Compound & Space group & Theory & Calculated bandgap [eV] & experiment \\
\hline
Pb8Bi9Te9 & C2/m & rev-vdW-DF2 & 0.00 & - \\
cubic hafnium(IV) nitride & #220 & DFT-r2SCAN & 1.36 & band gap = 1.8 eV (cubic Th3P4 type, nearly direct; spectroscopy combined with theory, soft X-ray spectroscopy) \\
Mg$_{16}$Cd$_7$Sb$_2$Te$_{23}$ & #1 & HSEsol & 1.51 & - \\
Cs3Hf6Zr4C5O10 & Cmcm & DFT-r2SCAN & 0.00 & - \\
BiSc3S6 & P21/m & DFT-HSE06 & 2.43 & - \\
barium hexafluoroiridate(IV) & #148 & DFT-HSE06 & 2.18 & - \\
YZnPO & #166 & DFT-HSE06 & 2.05 & - \\
TaIrSi & #62 & DFT-r2SCAN & 0.00 & - \\
V5S8 & C2/m & DFT-r2SCAN & 0.16 & - \\
ordered Ga$_{0.5}$Al$_{1.5}$O$_3$ & #12 & DFT-HSE06 & 5.66 & Ga0.5Al1.5O3 (alloy, R-3c): band gap = 7.88 eV (film, XPS energy-loss onset) \\
Na$_{11}$AgBiNb$_3$O$_{16}$ & #8 & r2SCANh & 2.35 & - \\
Sc4Hf3O12 & R3 & DFT-HSE06 & 6.00 & - \\
SrAgSF & #129 & DFT-HSE06 & 2.37 & - \\
BiSbO$_3$ & #18 & DFT-HSE06 & 3.05 & - \\
Pb$_4$TiO$_6$ & #9 & DFT-HSE06 & 3.31 & - \\
BaPd$_3$O$_4$ & #223 & DFT-HSE06 & 0.27 & - \\